At the PET-OMat-S (machine-learned potential) level, KZnSb (space group No. 194) shows an enthalpy of formation of -0.4 eV atom⁻¹.
According to r²SCAN+rVV10, a (100)-oriented ZrNi₂Si₂ surface (space group No. 129) (film 3.8 angstroms in thickness) has a DOS near EF (about ±0.2 eV) of 0.586 states/eV per atom.
At the r2SCAN level, NiAgCu12Ge2 (space group Imm2) shows a volume of 12 A^3/atom.
According to r2SCAN, V₄Co₂Ni₃ (space group No. 42) has a DOS near EF (about ±0.4 eV) of 1.190 states/eV per atom and an enthalpy of mixing ΔH_mix from the I4/mmm end members V₄Co₅ and V₄Ni₅ of 22.09 meV atom⁻¹.
At the r2SCAN level, a F-for-O substitution in PtCoO₂ (space group No. 166) (1 of 14 replaced) shows a unit cell dimension a of 2.834 Å, a unit cell dimension c of 17.88 Å, a mean dopant–neighbour distance over the 4 closest atoms of 2.010 Å and a relative variation of the volume per atom of 1.332 %.
At the PBEsol level, a Cr-for-Cu substitution in Cu₂CdSnTe₄ (space group No. 121) (1 of 8 replaced) (remark: doubtful: the moment doesn't fit the electron count, so bands are partly filled on this k-mesh) shows a total magnetization of the cell of 4.618 μ_B and a largest atomic spin magnetic moment of 3.738 μ_B.
At the HSE06 level, the (110) surface of Sc5ZrRh4 (space group P4/mmm) (4.5 Å film) shows a calculated bandgap of 0.0 eV.
At the PET-OMat-S (machine-learned potential) level, a La-for-Y substitution in α-YC₂ (1 of 8 replaced) shows a substitution energy E_sub of 0.4 eV.
According to optPBE-vdW, a neutral vacant Sn site in Mg₃Ir₂RhSn₃ (space group No. 189) (calculated in a cell of 27 atoms) has a DOS near EF (about ±0.4 eV) of 0.516 states/eV per atom.
At the LDA level, an In-for-Al substitution (site 2 of 2) in D022 NbAl₃ (6.67% In-doped) shows a DOS near EF (about ±0.4 eV) of 0.190 states/eV per atom.
Experiment gives undoped Ag2GeS3 (Cmc21) a band gap of 1.98 eV (optical absorption edge). At the HISS level, a Re-for-Ge substitution in Ag₂GeS₃ (space group No. 36) (16.7% Re-doped) shows a calculated largest Eg near the Fermi energy of 1.665 eV, a calculated occupied-unoccupied gap of 1.665 eV, a total magnetization of the cell of 1 μ_B and a largest atomic spin magnetic moment of 0.568 μ_B.
According to r²SCAN+D3(BJ), NbSn2S6 (space group C2/m) has a DOS near EF (about ±0.2 eV) of 0.218 states/eV per atom.
According to GAM, a neutral Ti antisite on the Sn site (site 1 of 2) in TiSn₂PtSe₈ (space group No. 1) (24 atoms per supercell, pure elements as reference) (remark: doubtful: it includes the strain energy of another functional's geometry) has an E_form of -0.9 eV.
At the EV93 level, DyTi₂In₄ (space group No. 139) (remark: doubtful: the cells may be in different spin or electronic states, so their differences needn't come from the stated change) shows a DOS near EF (about ±0.4 eV) of 1.487 states/eV per atom, a spin polarization ratio near the Fermi energy of -40.28 % and a largest atomic spin magnetic moment of 4.587 μ_B.
At the r²SCAN+D3(BJ) level, a Lu-for-W substitution in 2H-WSe₂ (1 of 8 replaced) (remark: doubtful: the moment doesn't fit the electron count, so bands are partly filled on this k-mesh) shows a total magnetization of the cell of 2.805 μ_B and a largest atomic spin magnetic moment of 0.511 μ_B.
According to r2SCAN, RbSrSb (space group No. 129) has an enthalpy of formation of -1.0 eV atom⁻¹.
At the PBEsol level, a (101̄0)-oriented Ca₂Mg₃Ag surface (space group No. 194) (film 15.8 angstroms in thickness) shows a calculated bandgap of 0.0 eV.
According to optB88-vdW, CsRb₃Tl₂Cl₁₀ (space group No. 25) (remark: doubtful: it includes the strain energy of another functional's geometry) has an enthalpy of mixing ΔH_mix from the I4mm end members Cs₂TlCl₅ and Rb₂TlCl₅ of 0.910 meV atom⁻¹.
At the optPBE-vdW level, a (110)-oriented Mo₅Pt₄ surface (space group No. 139) (film 5.9 angstroms in thickness) shows a DOS near EF (about ±0.2 eV) of 0.930 states/eV per atom.
According to SOGGA, a (100)-oriented Li₂SrGeS₄ surface (space group No. 121) (film 13.0 angstroms in thickness) has an E_vac − E_VBM of 6.3 eV.
According to HSE06, a neutral vacant Pu site in fluorite-type PuH₂ (calculated in a cell of 24 atoms) (remark: not the ground state) has a DOS near EF (about ±0.4 eV) of 0.109 states/eV per atom, a spin polarization ratio near the Fermi energy of -0.29 %, a total magnetization of the cell of 38.93 μ_B and a largest atomic spin magnetic moment of 4.489 μ_B.
According to PBEsol, a (100)-oriented ordered InAs₀.₅Sb₀.₅ surface (space group No. 129) (film 8.5 angstroms in thickness) has a work function φ of 4.5 eV.
According to r²SCAN+SOC, a (111)-oriented Rb₂WBr₆ surface (space group No. 225) (film 6.0 angstroms in thickness) has a DOS near EF (about ±0.2 eV) of 1.071 states/eV per atom.
According to HSE06, a Sn-for-Ga substitution in CuGaBr₄ (space group No. 82) (20% Sn-doped) (remark: doubtful: two programs disagree under PBEsol) has a relative variation of the volume per atom of 3.291 %.